{"compound": "CdTi2", "space_group": "Fmmm, no. 69", "method": "HSE06", "volume per atom [Å³ per atom]": 18.2, "experiment": "CdTi2 (I4/mmm): volume 18.36 Å³/atom (diffraction)"}
{"compound": "Mg2SrTeO6", "space_group": "R-3, no. 148", "system": "at a pressure of 7.5 GPa", "method": "PET-OMat-S+D3(BJ) (machine-learned potential)", "volume per atom [Å³ per atom]": 12.2}
{"compound": "GaAs", "space_group": "C2/m", "method": "HSE06", "volume per atom [Å³ per atom]": 23.3, "experiment": "GaAs (F-43m): volume 22.59 Å³/atom (diffraction)"}
{"compound": "Al5Nb", "space_group": "Amm2, no. 38", "method": "WC", "volume per atom [Å³ per atom]": 16.2}